Simulation summary

Crystal & Symmetry & Case & Theory & Remark & Result & expt. \\
\hline
TiZr & - & (100) film, about 8 Å thick ({11-20} on the underlying hexagonal axes), with Nb for the outermost Ti & GGA-PBEsol & - & average DOS within approximately ±0.2 eV of the Fermi level 1.360 states/eV per atom & - \\
ZnMg$_5$O$_6$(100) & #12 & 6.4 Å film & GGA-PBE & - & surface energy 0.88 J m-2 & - \\
Ga$_2$Se$_2$S & #1 & - & PBE+D4 & doubtful: it includes the strain energy of another functional's geometry & formation energy per atom -0.64 eV atom⁻¹ & - \\
K2NiF4 & I4/mmm & Cu substituting for Ni, 1 in 4 & r2SCAN meta-GGA & doubtful: it includes the strain energy of another functional's geometry & energy of substitution 1.42 eV & - \\
TaSn3Se8 & - & Sb substituting for Sn (site 1 of 2) in a sheet, 1 in 6 & GGA-PBEsol & - & energy of substitution 0.05 eV & - \\
TaTe$_4$ & #124 & - & GGA-PBE & - & formation energy per atom -0.22 eV atom⁻¹ & - \\
D019 SnTi$_3$(0001) & #194 & 9.4 Å film & GGA-PBE & - & average DOS within approximately ±0.2 eV of the Fermi level 1.482 states/eV per atom & - \\
ordered GeS$_{0.5}$Te$_{0.5}$ & #8 & In on the Ge site (site 4 of 4), 1 in 16 & GGA-PBEsol & - & a-axis lattice constant 7.124 Å; b 3.973 Å; lattice parameter c 13.14 Å; doped-site bond distance d$_{avg}$, averaged over the 6 nearest neighbours 2.918 Å; relative change in volume per atom 0.184 % & - \\
CoFe$_4$(001) & #139 & 14.1 Å film & GGA-PBEsol & - & magnetization M 2.44 μB per atom & - \\
K$_3$Cl$_2$Br & #187 & neutral native Br interstitial, 24-atom cell, from the pure elements & PBE+D3(BJ) & doubtful: it includes the strain energy of another functional's geometry & E$_f$ 0.29 eV & - \\
NiCoV$_2$Si$_2$ & #115 & Ta on the vanadium site, 1 in 8 & GGA-PBE & doubtful & average DOS within approximately ±0.4 eV of the Fermi level 0.687 states/eV per atom; spin polarisation of the electronic states near the Fermi level 46.50 % & - \\
ordered Sc$_{0.75}$Ga$_{0.25}$N & #221 & - & r2SCAN meta-GGA & - & mean atomic volume 11.1 A^3/atom & - \\
CdMgAsCl(11$\bar{2}$0) & #156 & 4.4 Å film & HSE06 hybrid DFT & - & electron affinity (EA) 3.71 eV & - \\
ordered BiBr$_{0.5}$Cl$_{2.5}$ & - & atomically thin sheet & HSE06@PBE & doubtful & electron affinity (EA) 4.11 eV & - \\
NiTaSi$_2$(100) & #31 & 6.1 Å film & GGA-PBE & - & average DOS within approximately ±0.2 eV of the Fermi level 0.563 states/eV per atom & - \\
ZnMg$_3$S$_3$O & #38 & neutral Zn-site vacancy, 32-atom cell, from the pure elements & SevenNet-l3i5+D3(BJ) (machine-learned potential) & - & E$_f$ 2.89 eV & - \\
Zr & - & (111)-oriented slab, about 10 Å thick, with Hf for the outermost Zr & GGA-PBEsol & doubtful & mean distance to the closest neighbouring atom 3.009 Å & - \\
VCr2AlO6 & R3 & - & GGA-PBE & not the ground state & a-axis lattice constant 4.984 Å; lattice parameter c 13.56 Å & - \\
purple plague (Al$_2$Au) & - & (111) surface plane, 6.9 Å film & GGA-PBEsol & - & calculated bandgap 0.00 eV & bulk Al2Au (Fm-3m): band gap = 0 eV (a metal, no gap) \\
YB2C2 & P4/mbm & neutral C vacancy, 40-atom cell, from the pure elements & GGA-PBEsol & - & E$_f$ 3.33 eV & - \\
ordered In$_{0.5}$Ga$_{0.375}$Al$_{0.125}$N & #156 & Pb on the In site (site 2 of 4), 1 in 12 & r2SCAN meta-GGA & - & calculated widest DOS gap near the Fermi level E$_F$ 0.306 eV; calculated HOMO-LUMO gap 0.000 eV & - \\
ordered Ge$_{1.5}$Sn$_{1.5}$N$_4$ & #174 & - & GGA-PBE & - & bulk modulus 101 GPa & - \\
wurtzite HgTe(10$\bar{1}$0) & #186 & 4.0 Å film & GGA-PBEsol & - & ionization energy 5.04 eV & HgTe (F-43m): ionisation energy = 5.5 eV (photoelectric threshold) \\
NbMoN2 & P-6m2 & - & GGA-PBE & doubtful: it includes the strain energy of another functional's geometry & formation energy per atom -0.66 eV atom⁻¹ & - \\
ordered Sn$_{0.5}$Si$_{0.5}$C(11$\bar{2}$0) & #156 & 6.7 Å film & GGA-PBE & - & ionization energy 5.06 eV & - \\
SnAl$_3$Y$_2$Si & #8 & - & PET-OMAD-S (machine-learned potential) & - & bulk modulus 76 GPa & - \\
ordered BeI$_{0.5}$Br$_{1.5}$ & #8 & - & r2SCAN+D3(BJ) & - & average ε$_∞$ 3.089; isotropically averaged refractive index n(λ → ∞) 1.757 & - \\
ordered W$_{0.5}$Mo$_{0.5}$Se$_2$ & #187 & neutral Se-site vacancy (next to 3 W), 24-atom cell & DFT-LDA & - & calculated widest DOS gap near the Fermi level E$_F$ 0.502 eV; calculated HOMO-LUMO gap 0.502 eV & W0.5Mo0.5Se2 (monolayer, P63/mmc): optical gap = 1.57 eV (monolayer, 300 K, photoluminescence) \\
PdPtSi$_2$ & #11 & - & GGA-PBEsol & - & average DOS within approximately ±0.2 eV of the Fermi level 0.250 states/eV per atom & - \\
Ga3PAs2 & P63mc & (10-10) surface, 3.4 Å film & PET-OMat-S+D3(BJ) (machine-learned potential) & - & surface energy 0.64 J m-2 & - \\
AlN(10$\bar{1}$0) & - & 16.2 Å film & GGA-PBEsol & - & electron affinity (EA) 2.97 eV & AlN (wurtzite, P63mc): electron affinity = 1.9 eV (298 K) \\
HfBaTe$_3$ & #62 & - & PET-OMat-S (machine-learned potential) & - & Voigt–Reuss–Hill shear modulus 21.11 GPa; Young's modulus (Voigt–Reuss–Hill average) 54.21 GPa & - \\